{"formula": "RuAl", "sg": "P-6m2", "expt.": "RuAl (Pm-3m): volume = 13.39 Å³/atom (diffraction)", "xc": "PBEsol", "cell volume per atom [Å3/atom]": 13.7}
{"formula": "scandium hafnium zirconium oxide Sc₄HfZrO₁₀", "sg": "Amm2", "case": "-1.5% biaxial strain parallel to (001)", "xc": "PBEsol", "cell volume per atom [Å3/atom]": 13.1}
{"formula": "SnSi₃O₈", "sg": "C2", "xc": "MS2", "calculated bandgap energy [eV]": 3.92}
{"formula": "Ag-Pd-Sn compound AgPd₂Sn", "sg": "F-43m", "xc": "RPBE", "E_form [eV per atom]": -0.24}
{"formula": "niobium tungsten molybdenum silicide NbW₂Mo₂Si₁₀", "sg": "Fmmm", "xc": "PBEsol", "E_form [eV per atom]": -0.53}
{"formula": "indium gold sulfide InAuS₃", "sg": "C2/c", "xc": "PBE", "wavenumber of the lowest-lying optical phonon at the Brillouin zone centre (negative if imaginary) [1/cm]": 35.90}
{"formula": "iridium cobalt silicide IrCoSi₄", "sg": "R-3m", "case": "at a pressure of 16 GPa", "xc": "PBEsol", "near-Fermi-level density of states (DOS, window half-width ≈ 0.4 eV) [states/eV per atom]": 0.296}
{"formula": "zirconium hafnium oxide Zr₃HfO₈", "sg": "Pmm2", "xc": "r2SCAN", "maximum distance from O to its first-shell neighbors [Å]": 2.619}
{"formula": "Cd3Hg3P4", "sg": "P-42m", "xc": "PBEsol", "near-Fermi-level density of states (DOS, window half-width ≈ 0.2 eV) [states/eV per atom]": 0.289}
{"formula": "molybdenum ruthenium silicide MoRuSi", "sg": "F-43m", "case": "cell parameters taken from MoCoSi", "xc": "PBEsol", "bulk modulus [GPa]": 403}
{"formula": "gallium vanadium carbide GaVC₂", "sg": "P3m1", "case": "-2.25% uniaxial strain parallel to [0001]", "xc": "LDA", "calculated minimum vertical band gap [eV]": 1.124}
{"formula": "Ti-Nb-Fe compound TiNbFe₄", "sg": "F-43m", "xc": "SevenNet-0 (machine-learned potential)", "E_form [eV per atom]": -0.28}
{"formula": "W₃MoS₇Se", "sg": "P3m1", "xc": "PBE", "directional harmonic mean hole mass ⟨1/m_h*⟩⁻¹ [m₀]": 0.835}
{"formula": "lanthanum ruthenium aluminum oxide La₂RuAlO₆", "sg": "P4/mmm", "xc": "r2SCAN+rVV10", "remark": "doubtful", "net magnetic moment μ [μB per atom]": 0.10}
{"formula": "β-MoGe₂", "sg": "I4/mmm", "case": "+0.5% biaxial strain parallel to (001)", "xc": "PBE", "wavenumber of the lowest-lying optical phonon at the Brillouin zone centre (negative if imaginary) [1/cm]": 180.3}
{"formula": "CdHgAsF", "sg": "R3m", "xc": "PET-MAD-S 1.6 (machine-learned potential)", "elastic constant C11 [GPa]": 49.48, "elastic constant C12 [GPa]": 63.65, "elastic constant C13 [GPa]": 17.33, "elastic constant C33 [GPa]": 38.27, "elastic constant C44 [GPa]": 11.43}
{"formula": "SiGe", "sg": "R-3m", "xc": "PBE", "lattice parameter along the a axis [Å]": 3.962, "c [Å]": 19.39, "density [g/cc]": 3.806, "average nearest-neighbor distance ⟨d_NN⟩ [Å]": 2.393, "shortest interatomic distance involving Si [Å]": 2.361}
{"formula": "GeSiS₄", "sg": "P-4m2", "xc": "GW (G₀W₀@PBE)", "calculated minimum vertical band gap [eV]": 2.973}
{"formula": "Ge4SSeTe2", "sg": "Pmm2", "xc": "PBE", "cell volume per atom [Å3/atom]": 25.0}
{"formula": "niobium tungsten molybdenum selenide NbWMo₂Se₈", "sg": "Pmm2", "case": "(010) plane strained biaxially by +3%, remaining dimensions unchanged", "xc": "PBE+D3(BJ)", "strain-induced change in total energy [meV per atom]": 22.72, "average in-plane stress (σ_xx + σ_yy)/2 (tensile > 0) [GPa]": 5.885}
{"formula": "CuAu-type InGaAs₂", "xc": "LDA", "remark": "doubtful", "G_Hill [GPa]": 33.14, "Hill-averaged Young's modulus [GPa]": 85.04, "Poisson's ratio from the Hill-averaged bulk and shear moduli": 0.283, "empirical-model Hv [GPa]": 5.003, "isotropic aggregate V_P [km s⁻¹]": 4.429, "polycrystalline transverse sound velocity [km s⁻¹]": 2.436}
{"formula": "Mg3FeSi2O8", "sg": "Pmc21", "case": "+1% biaxial strain in the (001) plane", "xc": "r2SCAN", "maximum distance from Mg to its first-shell neighbors [Å]": 2.219, "lattice strain perpendicular to the (001) planes [%]": -0.834}
{"formula": "trigonal Se", "case": "at a pressure of 2 GPa", "expt.": "Se (P3221) at ambient pressure: smallest direct gap = 1.95 eV (at an unstated temperature)", "xc": "PBE+D3", "calculated minimum vertical band gap [eV]": 0.315}
{"formula": "stannite Cu₂CdGeTe₄", "case": "at a pressure of 4 GPa", "xc": "PET-OMat-S (machine-learned potential)", "cell volume per atom [Å3/atom]": 27.4}
{"formula": "gold indium chromium telluride AuInCr₄Te₈", "sg": "F-43m", "xc": "PBEsol", "near-Fermi-level density of states (DOS, window half-width ≈ 0.4 eV) [states/eV per atom]": 0.267, "spin polarization ratio near the Fermi energy [%]": 42.21, "largest atomic spin magnetic moment [Bohr magnetons]": 2.899}
{"formula": "HfSiC₂", "sg": "P3m1", "xc": "HSE06", "calculated bandgap energy [eV]": 1.58}
{"formula": "HgSnSe3", "sg": "P3m1", "case": "+2.4% uniaxial strain along [11-20]", "xc": "LDA", "near-Fermi-level density of states (DOS, window half-width ≈ 0.2 eV) [states/eV per atom]": 0.561, "strain-induced change in total energy [meV per atom]": 2.457, "uniaxial stress σ (positive in tension) [GPa]": 1.332}
{"formula": "Ag", "sg": "Fm-3m", "expt.": "volume = 16.87 Å³/atom (diffraction)", "xc": "revPBE", "cell volume per atom [Å3/atom]": 18.7}
{"formula": "osmium silicide OsSi", "sg": "P6₃/mmc", "case": "initial structure: wurtzite", "expt.": "OsSi (P213): formation enthalpy = -65.2 kJ/mol (298 K)", "xc": "PET-OMAD-S (machine-learned potential)", "E_form [eV per atom]": 0.47}
{"formula": "WSeTe", "case": "sheet, -1.2% biaxial strain in its plane", "xc": "WC", "electron affinity (EA) [eV]": 3.33}
{"formula": "Ti₆CN₅", "sg": "P2/m", "case": "+1.5% uniaxial strain parallel to [010]", "xc": "r2SCAN", "remark": "doubtful: the average over energy may be far from the value at the Fermi level itself, and can even change the other way", "near-Fermi-level density of states (DOS, window half-width ≈ 0.4 eV) [states/eV per atom]": 0.387}
{"formula": "PdNiGe2", "sg": "Pmn21", "case": "+0.75% biaxial strain in the (001) plane", "xc": "PBEsol", "maximum distance from Ni to its first-shell neighbors [Å]": 2.930, "lattice strain perpendicular to the (001) planes [%]": -0.811}